Ti2Sn (P21/m); r²SCAN; maximum local magnetic moment 0.77 μB; magnetization 0.00 T; magnitude of the spin polarization at the Fermi level 0.0 %
vaesite (nickel disulfide); r²SCAN; maximum local magnetic moment 1.31 μB; magnetization 0.00 T; energy advantage of parallel spin alignment over the best alternative arrangement -90 meV per magnetic atom [experiment: ordered moment = 1.17 μB (for Ni, 4.2 K, neutron powder diffraction)]